* V4Pd (I4/mmm, no. 139): PET-MAD-S 1.6 (machine-learned potential) elastic constant C44 45.04 GPa, ν (Hill average) 0.370
* SrZn2Y (Fm-3m, no. 225): HSE06 elastic constant C44 31.49 GPa, ν (Hill average) 0.234, polycrystalline longitudinal sound velocity 3.917 km s⁻¹, isotropic aggregate V_S 2.307 km s⁻¹, elastic-constant Debye temperature T_D 256.2 K
* PbSn4SeTe4 (I4/mmm, no. 139): PBEsol elastic constant C44 15.13 GPa, ν (Hill average) 0.251, polycrystalline longitudinal sound velocity 3.524 km s⁻¹, isotropic aggregate V_S 2.031 km s⁻¹, elastic-constant Debye temperature T_D 214.8 K [measured: Pb0.2Sn0.8Se0.2Te0.8 (alloy, Fm-3m): Debye temperature 190.5 K (from elastic constants, from measured sound speeds)]
* AlWCN (P3m1, no. 156): PET-OMat-S (machine-learned potential) elastic constant C44 30.77 GPa, ν (Hill average) 0.371, polycrystalline longitudinal sound velocity 5.901 km s⁻¹, isotropic aggregate V_S 2.673 km s⁻¹, elastic-constant Debye temperature T_D 392.6 K